{"formula": "matlockite-type strontium fluorochloride", "measured": "bulk modulus = 61 GPa", "xc": "r2SCAN meta-GGA", "pressure coefficient of the band gap dE_g/dP [meV/GPa]": -26.4, "theoretical ∂Eg/∂(ln V) [eV]": 1.43, "theoretical direct-gap volume deformation potential aV [eV]": 1.43, "hydrostatic bulk modulus [GPa]": 54.2}
{"formula": "rhombohedral Bi2AlCrO6", "sg": "R3, No. 146", "xc": "r2SCAN+U", "pressure coefficient of the band gap dE_g/dP [meV/GPa]": -8.6, "theoretical ∂Eg/∂(ln V) [eV]": 1.14, "theoretical direct-gap volume deformation potential aV [eV]": 1.05, "volume scaling exponent of the magnetic moment": 0.13, "hydrostatic bulk modulus [GPa]": 133}
{"formula": "cubic LiYPtSn", "sg": "F-43m, No. 216", "xc": "r2SCAN meta-GGA", "pressure coefficient of the band gap dE_g/dP [meV/GPa]": 24.9, "theoretical ∂Eg/∂(ln V) [eV]": -2.54, "theoretical direct-gap volume deformation potential aV [eV]": -2.84, "hydrostatic bulk modulus [GPa]": 102}
{"formula": "monoclinic LiCa3Si2N5", "sg": "C2/c, No. 15", "xc": "r2SCAN meta-GGA", "pressure coefficient of the band gap dE_g/dP [meV/GPa]": -15.1, "theoretical ∂Eg/∂(ln V) [eV]": 1.66, "theoretical direct-gap volume deformation potential aV [eV]": 1.46, "hydrostatic bulk modulus [GPa]": 110}
{"formula": "C26H20Mn2N4O12P2", "sg": "P-1", "xc": "r2SCAN+rVV10", "pressure coefficient of the band gap dE_g/dP [meV/GPa]": -127, "theoretical ∂Eg/∂(ln V) [eV]": 2.06, "theoretical direct-gap volume deformation potential aV [eV]": 1.94, "volume scaling exponent of the magnetic moment": -0.01, "hydrostatic bulk modulus [GPa]": 16.2}
{"formula": "tetragonal rubidium tetraperoxoniobate", "sg": "I-42m, No. 121", "xc": "r2SCAN meta-GGA", "pressure coefficient of the band gap dE_g/dP [meV/GPa]": 18.3, "theoretical ∂Eg/∂(ln V) [eV]": -0.61, "theoretical direct-gap volume deformation potential aV [eV]": -0.94, "hydrostatic bulk modulus [GPa]": 33.1}
{"formula": "Ba2TiO3(TeO3)", "sg": "R3", "xc": "r2SCAN meta-GGA", "pressure coefficient of the band gap dE_g/dP [meV/GPa]": -114, "theoretical ∂Eg/∂(ln V) [eV]": 7.29, "theoretical direct-gap volume deformation potential aV [eV]": 8.38, "hydrostatic bulk modulus [GPa]": 64.2}
{"formula": "cubic beryllium oxide", "sg": "F-43m, No. 216", "measured": "BeO (wurtzite (B4), P63mc): bulk modulus = 249 GPa (300 K, ultrasonic)", "xc": "r2SCAN meta-GGA", "pressure coefficient of the band gap dE_g/dP [meV/GPa]": 9.7, "theoretical ∂Eg/∂(ln V) [eV]": -2.20, "theoretical direct-gap volume deformation potential aV [eV]": -11.1, "hydrostatic bulk modulus [GPa]": 226}
{"formula": "cubic lead(IV) sulfide", "sg": "Pa-3, No. 205", "xc": "r2SCAN+rVV10", "pressure coefficient of the band gap dE_g/dP [meV/GPa]": -49.8, "theoretical ∂Eg/∂(ln V) [eV]": 2.43, "theoretical direct-gap volume deformation potential aV [eV]": 1.52, "hydrostatic bulk modulus [GPa]": 48.8}
{"formula": "monoclinic In2Se5", "sg": "Cc, No. 9", "xc": "r2SCAN+rVV10", "pressure coefficient of the band gap dE_g/dP [meV/GPa]": 15.6, "theoretical ∂Eg/∂(ln V) [eV]": -0.32, "theoretical direct-gap volume deformation potential aV [eV]": 0.18, "hydrostatic bulk modulus [GPa]": 20.4}
{"formula": "CrO(AsO4)", "sg": "P21/c", "xc": "r2SCAN+U+rVV10", "pressure coefficient of the band gap dE_g/dP [meV/GPa]": 5.3, "theoretical ∂Eg/∂(ln V) [eV]": -0.35, "theoretical direct-gap volume deformation potential aV [eV]": -0.01, "volume scaling exponent of the magnetic moment": -0.03, "hydrostatic bulk modulus [GPa]": 66.0}
{"formula": "Sr3Ga2P4", "sg": "C2/c", "xc": "r2SCAN meta-GGA", "pressure coefficient of the band gap dE_g/dP [meV/GPa]": -13.0, "theoretical ∂Eg/∂(ln V) [eV]": 0.69, "theoretical direct-gap volume deformation potential aV [eV]": 0.84, "hydrostatic bulk modulus [GPa]": 53.4}